DFT results

Formula	Symmetry	Theory	c44 [GPa]	νH	Longitudinal acoustic velocity (polycrystalline average) [km s⁻¹]	Polycrystalline transverse sound velocity [km s⁻¹]	Elastic Debye temperature θD [K]	measured
trigonal SrCa2P2	No. 164	SevenNet-l3i5 (machine-learned potential)	30.89	0.266	5.048	2.849	307.9	-
hexagonal MoP	-	PET-OMAD-S (machine-learned potential)	161.2	0.281	7.002	3.864	531.0	Debye temperature 573 K (hexagonal WC-type, single crystal, calorimetric, specific heat)